Within DFT (LDA), Hf2CrN3 (C2/m) (C2/m order) (remark: doubtful: it includes the strain energy of another functional's geometry) is found to have an energy relative to the C2/c order of -2.192 meV/atom.
Within PET-OMAD-S (machine-learned potential), Hf5CN4 (R-3m) (-3.6% biaxial strain in the (0001) plane) is found to have an energy relative to the unstrained cell of 43.93 meV/atom and a mean in-plane stress, positive in tension of -17.03 GPa.
Within DFT (PBEsol), H2CdGeO4 (Pm, No. 6) (biaxially strained by -1% in the (001) plane) is found to have a theoretical band gap of 1.33 eV.
NbTaTi6Si8 (Pmm2, No. 25) was studied in DFT (r2SCAN), where its volume equals 14.8 Å³/atom.
Within DFT (PBEsol), Cd8S5Se3 (P3m1) is found to have a lowest optical phonon at the zone centre (negative if imaginary) of 18.11 cm⁻¹.
Within DFT (PBEsol), Al2Cu (P-3m1, No. 164) (biaxially strained by -2% in the (0001) plane) (remark: without LO-TO splitting) is found to have a top optical phonon of 349 cm-1.
Li2Ag4O3 (P-3m1, No. 164) was studied in DFT (LDA), where its theoretical band gap equals 0.00 eV.
Within DFT (r2SCAN), MnGeO3 (R3c, No. 161) (at p = 7.5 GPa) (remark: not the ground state) is found to have a volume of 9.6 Å³/atom. When MnGeO3 (Pbca) at ambient pressure is measured, the volume is 12.07 Å³/atom (diffraction).
Within DFT (PBEsol), LuAuSn (F-43m) is found to have a density of states within about 0.2 eV of the Fermi level of 0.070 states/eV per atom.
Within DFT (PBE), KCu2NbSe4 (Ama2, No. 40) (at p = 1 GPa) (remark: doubtful) is found to have a hole mass (harmonic mean over directions) of 1.027 m_e.
Within DFT (PBE), Mn (I4/mmm, No. 139) is found to have a net moment of 0.00 μB/atom.
NdSe (Fm-3m) (on the lattice of NdTe) was studied in hybrid DFT (HSE06), where its net moment equals 1.85 μB/atom.
ZrFe4Al8 (I4/mmm, No. 139) ((101)-layered antiferromagnetic order) was studied in DFT (PBEsol), where its net moment equals 0.00 μB/atom.
Within DFT (PBE), K2PtH4 (I4/mmm, No. 139) (uniaxial strain ε = -0.8% along [100]) is found to have a volume of 18.7 Å³/atom.
RbTlBr4 (P21/c, No. 14) was studied in DFT (PBEsol), where its volume equals 36.4 Å³/atom.
Within DFT (PBE), an isolated sheet of InGaTe3 (remark: doubtful) is found to have an electron affinity of 5.20 eV.
La2TiFeO6 (P4/mmm, No. 123) was studied in SCAN (remark: doubtful), where its largest spin moment on one atom equals 3.582 μB.
Within hybrid DFT (HSE06), an isolated sheet of BN is found to have a theoretical band gap of 5.61 eV.
hexagonal diamond Si (P63/mmc, No. 194) was studied in optB86b-vdW, where its hole mass (harmonic mean over directions) equals 0.266 m_e. Experimentally, Si (phase not stated) has a hole mass of 0.16 m_e (smallest effective mass).
Within DFT (r2SCAN), ordered Sc0.5In0.5N (P4/mmm, No. 123) (uniaxial strain ε = +1% along [001]) (remark: without LO-TO splitting) is found to have a top optical phonon of 511 cm-1.
w-BAs was studied in DFT (PBEsol), where its volume equals 13.6 Å³/atom. Experimentally, BAs (F-43m) has a volume of 13.63 Å³/atom (diffraction).
Within DFT (LDA), Co4HfZrSi4 (C2/m, No. 12) is found to have a density of states within about 0.2 eV of the Fermi level of 0.529 states/eV per atom.
Bi2WO6 (Aea2, No. 41) (uniaxial strain ε = -0.8% along [001]) was studied in DFT (PBEsol), where its hole mass (harmonic mean over directions) equals 5.036 m_e, its energy relative to the unstrained cell equals 0.476 meV/atom and its uniaxial stress, positive in tension equals -1.193 GPa.
Within DFT (PBEsol), CsPbBr2I (P4/mmm) (+1.6% uniaxial strain along [110]) is found to have a mean transverse strain of -0.569 %.